First-principles data

| Crystal | Symmetry | System | Theory | Result | experiment |
|---|---|---|---|---|---|
| AgCuAl₂ | R3m | - | PET-OMat-S (machine-learned potential) | B0 99 GPa | - |
| MgZnSSe | Pmm2 | - | PET-OMat-S (machine-learned potential) | cell volume per atom 23.4 Å³/atom | - |
| K₂HgSnSe₄ | I4̄2m | - | DFT-PBEsol | calculated band gap Eg 1.49 eV | K2HgSnSe4 (tetragonal): band gap 2.01 eV |
| TiTaRe₂ | Pmmm | - | DFT-PBEsol | cell volume per atom 15.3 Å³/atom | - |
| ScTe | P6₃/mmc | -0.8% (0001) biaxial strain | TM | cell volume per atom 24.6 Å³/atom | unstrained ScTe (P63/mmc): volume 24.71 Å³/atom (293 K, diffraction) |
| MoGeO₂ | C2/m | keeping the MoSnO₂ lattice | HSE12s | net magnetic moment μ 0.00 Bohr magnetons per atom | - |
| Bi₂S₂Se | R3̄m | [11̄00] axis strained uniaxially by -0.8% | rev-vdW-DF2 | lowest Γ-point phonon frequency excluding acoustic modes (imaginary reported as negative) 45.58 cm⁻¹ | - |
| PbSnSSe | C2/m | - | DFT-PBEsol | enthalpy of formation -0.50 eV atom⁻¹ | - |